{"compound": "Xe", "space_group": "P6_3/mmc", "system": "under an applied pressure of 6 GPa", "method": "HSE06+D3", "computed lowest direct bandgap [eV]": 7.837, "m_h* (harmonic average over directions) [m_e]": 0.806, "measured": "Xe (solid, Fm-3m) at ambient pressure: band gap 9.33 eV"}
{"compound": "AgCd2AlTe4", "space_group": "I-42m", "method": "r2SCAN", "computed lowest direct bandgap [eV]": 1.393}
{"compound": "Rb2KCu3Bi2", "space_group": "R-3m", "method": "r2SCAN+D3(BJ)", "computed lowest direct bandgap [eV]": 1.461}
{"compound": "WGa3Sc3O12", "space_group": "R3", "method": "GW (G0W0@r2SCAN)", "computed lowest direct bandgap [eV]": 5.250}
{"compound": "Bi2Ca4O", "space_group": "I4/mmm", "method": "TPSSh", "computed lowest direct bandgap [eV]": 1.702}
{"compound": "TaKO2", "space_group": "P6_3/mmc", "method": "HSE06", "computed lowest direct bandgap [eV]": 2.174}
{"compound": "C14H4S12", "space_group": "P-1", "system": "biaxially strained by -3% in the (001) plane", "method": "HSE06+D3(BJ)", "computed lowest direct bandgap [eV]": 1.925}
{"compound": "SiC", "space_group": "P3m1", "system": "biaxially strained by +1% in the (11-20) plane", "method": "evGW0@r2SCAN", "computed lowest direct bandgap [eV]": 3.986, "measured": "unstrained SiC (cubic, F-43m): smallest direct gap 6.0 eV (300 K)"}
{"compound": "wurtzite-derived Mg2PN3", "system": "uniaxial strain ε = -1.2% along [010]", "method": "revTPSS", "computed lowest direct bandgap [eV]": 4.471}
{"compound": "Al4PAsSb2", "space_group": "Amm2", "system": "at 1 GPa", "method": "TPSS", "computed lowest direct bandgap [eV]": 0.744}
{"compound": "Ca2NiPtO6", "space_group": "P-3m1", "method": "HSE06", "computed lowest direct bandgap [eV]": 2.603, "m_h* (harmonic average over directions) [m_e]": 1.576}
{"compound": "MgPb4S3Se2", "space_group": "R3m", "method": "HSE12", "computed lowest direct bandgap [eV]": 1.831, "m_h* (harmonic average over directions) [m_e]": 0.885}
{"compound": "In3Ga3P2Sb4", "space_group": "Cm", "system": "biaxially strained by -1.5% in the (001) plane", "method": "HSE06", "computed lowest direct bandgap [eV]": 0.162}
{"compound": "alpha-Ga4GeO8", "space_group": "C2/m", "system": "+3% uniaxial strain along [010]", "method": "N12", "computed lowest direct bandgap [eV]": 2.386}
{"compound": "Ag3NaFr4S4", "space_group": "C2/m", "system": "under an applied pressure of 4 GPa", "method": "r2SCAN", "computed lowest direct bandgap [eV]": 2.537}
{"compound": "PbBeNa2P2", "space_group": "P3m1", "method": "WC", "computed lowest direct bandgap [eV]": 0.650}
{"compound": "InScO3", "space_group": "Pmn2_1", "method": "HSE06", "computed lowest direct bandgap [eV]": 4.098}
{"compound": "C14H12O8S4", "space_group": "P-1", "method": "HSE06+D3(BJ)", "computed lowest direct bandgap [eV]": 1.605, "m_h* (harmonic average over directions) [m_e]": 2.123}
{"compound": "antifluorite Ca2Ge", "method": "rSCAN", "computed lowest direct bandgap [eV]": 0.777}
{"compound": "InGa2Al3As6", "space_group": "P3m1", "system": "-1.6% uniaxial strain along [11-20]", "method": "r2SCAN+D3(BJ)", "computed lowest direct bandgap [eV]": 0.986}
{"compound": "HfAg3LiTe4", "space_group": "P-43m", "method": "PBEsol", "computed lowest direct bandgap [eV]": 1.924}
{"compound": "Pd2BaTe4", "space_group": "P2_1/m", "method": "HSE06", "computed lowest direct bandgap [eV]": 0.871}
{"compound": "C2H4O2SSe", "space_group": "Pc", "system": "uniaxial strain ε = -1% along [010]", "method": "HSE06+D3", "computed lowest direct bandgap [eV]": 4.656, "m_h* (harmonic average over directions) [m_e]": 1.655}
{"compound": "Ba2ZrGeO6", "space_group": "P4/mmm", "method": "vdW-DF-C09", "computed lowest direct bandgap [eV]": 2.773}
{"compound": "Hg2Cd6Se5Te3", "space_group": "P3m1", "method": "HSE06", "computed lowest direct bandgap [eV]": 0.315}
{"compound": "Ge2SSe", "space_group": "R3m", "method": "HSE06", "computed lowest direct bandgap [eV]": 1.696, "measured": "Ge2SSe (alloy, Pnma): smallest direct gap 1.38 eV (polarised absorption and photoreflectance)"}
{"compound": "YHO2", "space_group": "P21/m", "method": "r2SCAN", "computed lowest direct bandgap [eV]": 4.838}
{"compound": "Sr2LaNbO6", "space_group": "C2/m", "method": "DD-r2SCANH", "computed lowest direct bandgap [eV]": 5.676}
{"compound": "Ga5Al3Se7S", "space_group": "P3m1", "system": "at 1 GPa", "method": "HSE06+D3", "computed lowest direct bandgap [eV]": 1.810, "m_h* (harmonic average over directions) [m_e]": 0.533}
{"compound": "beta-SnSe", "space_group": "Cmcm", "method": "rev-vdW-DF2", "computed lowest direct bandgap [eV]": 0.310, "measured": "SnSe (orthorhombic, Pnma): smallest direct gap 1.2 eV (300 K)"}
{"compound": "RhCaO6Br", "space_group": "P312", "method": "B1WC", "computed lowest direct bandgap [eV]": 2.627}
{"compound": "SeOCl2", "space_group": "P2_1/m", "system": "under an applied pressure of 0.5 GPa", "method": "HSEsol", "computed lowest direct bandgap [eV]": 4.290, "median optical transition energy [eV]": 7.673}